* Zr$_{3}$Au$_{2}$N$_{2}$ in R-3m: r²SCAN ΔH$_{f}$ -1.26 eV atom⁻¹
* rhombohedral GeTe: rev-vdW-DF2 volume 27.6 A^3/atom; vs lab value: GeTe (Fm-3m): volume = 27.16 Å³/atom (diffraction)
* TcIn22Sc8MgS48 in P1, No. 1: r²SCAN shear modulus 30 GPa, E 80 GPa
* Ge(SO3)(SeO3) in P213: r2SCAN+rVV10 shear modulus 50 GPa, E 123 GPa